Q: What does r²SCAN give for 8H-silicon carbide (under 2.5 GPa pressure)?
A: The atomic volume is 10 Å³ per atom.
In the lab, SiC (8-layer polytype, P63mc) at ambient pressure shows a volume of 10.34 Å³/atom (diffraction).

Task: estimate the GGA-PBEsol result for KLiTe [Pnma].
Answer: aggregate shear-wave velocity V_S 2.082 km s⁻¹ and Debye temperature from elastic wave velocities 225.7 K

Q: What does HSE give for Pb₄SnSe₅ [C2/m]?
A: The crystallographic density D_x is 7.697 g/cm³, the average nearest-neighbor distance ⟨d_NN⟩ is 3.052 Å, the a-axis length is 14.40 Å, the lattice parameter b is 4.342 Å, the cell parameter along the c axis is 10.64 Å and the lattice angle β of the conventional cell is 119.5 °.

Q: What does r²SCAN give for Al2SSe2 [Cc] (remark: doubtful: two programs disagree under PBEsol)?
A: The atomic volume is 24 Å³ per atom.